Simulation summary

| formula | space group | case | functional | result | observed |
|---|---|---|---|---|---|
| ordered Hf0.5Zr0.25Ti0.25O2 | Pmm2 | - | GGA-PBE | lattice constant a 3.965 Å; lattice constant b 3.966 Å; lattice constant c 10.41 Å; density 6.327 g/cm³; mean distance to the nearest neighbour 2.028 Å; shortest distance from Hf to its first shell of neighbours 2.047 Å | - |
| Se4SnTi | P2/m | - | PBE+D3(BJ) | lattice constant a 5.826 Å; lattice constant b 3.642 Å; lattice constant c 6.606 Å; density 5.715 g/cm³; mean distance to the nearest neighbour 2.597 Å; β of the conventional cell 90.31 ° | - |
| Pb3S2Se | P-3m1 | +0.8% biaxial strain in the (0001) plane | DFT-LDA | lattice constant a 4.217 Å; lattice constant c 10.15 Å; density 8.119 g/cm³; mean distance to the nearest neighbour 2.952 Å; shortest distance from S to its first shell of neighbours 2.939 Å; longest distance from S to its first shell of neighbours 2.941 Å | - |
| Al2CuRh | P4mm | -1% isotropic strain within the (001) plane | GGA-PBE | lattice constant a 3.227 Å; lattice constant c 5.321 Å; density 6.605 g/cm³; mean distance to the nearest neighbour 2.519 Å; shortest distance from Cu to its first shell of neighbours 2.516 Å; longest distance from Cu to its first shell of neighbours 2.774 Å | - |
| double perovskite Ba2CaO6Os | - | at p = 12 GPa | GGA-PBE | lattice constant a 8.199 Å; density 7.242 g/cm³; mean distance to the nearest neighbour 2.138 Å; shortest distance from Ca to its first shell of neighbours 2.187 Å; longest distance from Ca to its first shell of neighbours 2.187 Å; change in volume -8.359 % | Ba2CaO6Os (Fm-3m) at ambient pressure: a = 8.359 Å (diffraction) |
| Al6SiGe | P-6m2 | -1.5% uniaxial strain along [1-100] | GGA-PBE | lattice constant a 5.637 Å; lattice constant c 4.776 Å; density 3.277 g/cm³; mean distance to the nearest neighbour 2.800 Å; shortest distance from Ge to its first shell of neighbours 2.803 Å; longest distance from Ge to its first shell of neighbours 2.911 Å | - |
| MnFePtNi | Pmmm | -2.4% biaxial strain in the (001) plane | DFT-LDA | lattice constant a 3.499 Å; lattice constant b 3.508 Å; lattice constant c 3.738 Å; density 13.19 g/cm³; mean distance to the nearest neighbour 2.477 Å; shortest distance from Pt to its first shell of neighbours 2.477 Å | - |
| H2LiMg | P4/mmm | at p = 10 GPa | GGA-PBEsol | lattice constant a 3.594 Å; lattice constant c 2.952 Å; density 1.448 g/cm³; mean distance to the nearest neighbour 1.929 Å | - |